Simulation summary

| Compound | Symmetry | Case | Functional | Computed E_gap [eV] | measured |
|---|---|---|---|---|---|
| scandium indium sulfide Sc2InS | R-3m, No. 166 | - | HSEsol | 0.00 | - |
| W-Co compound WCo2 | C2/m, No. 12 | at 6 GPa | HSE06 | 0.00 | - |
| C7H8S | P21, No. 4 | at 2 GPa | optB86b-vdW | 3.33 | - |
| zinc titanium fluoride ZnTiF6 | P-31c, No. 163 | - | HSE06 | 6.50 | - |
| Co2Pt3Pd2 | C2/m | spins ferromagnetic | vdW-DF-C09 | 0.00 | - |
| In4GeS3 | I4/mmm, No. 139 | at 1 GPa | HSE06 | 0.00 | - |
| Sc-Ru-Zn compound ScRuZn5 | P4/mmm, No. 123 | -1.2% biaxial strain in the (001) plane | HSE06 | 0.00 | - |
| La2Hf2O5Se2 | I4/mmm | -0.75% biaxial strain in the (001) plane | HSE06 | 2.74 | - |
| ordered Ta0.5Nb0.5Pd3 | P-6m2, No. 187 | +2% biaxial strain in the (11-20) plane | optB88-vdW | 0.00 | - |
| hcp Ni | P63/mmc | - | LAK | 0.00 | Ni (Fm-3m): band gap 0 eV (a metal, no gap) |
| SnPb5S5Se | Pm, No. 6 | +1% uniaxial strain along [100] | HSE06 | 0.69 | - |
| Nb2SbO7F | Cmmm, No. 65 | - | RS-DDH | 3.30 | - |
| Cu2SiSe3 | Cm | Cm order | rSCAN | 0.00 | - |
| AlGeS3 | P-31m | on the lattice of InGeS3 | r²SCAN+D3(BJ) | 1.51 | - |
| TaV2Si6 | C222 | - | PBEsol | 0.00 | - |
| Sc-Ag compound Sc3Ag2 | I4/mmm, No. 139 | - | HSE06 | 0.00 | - |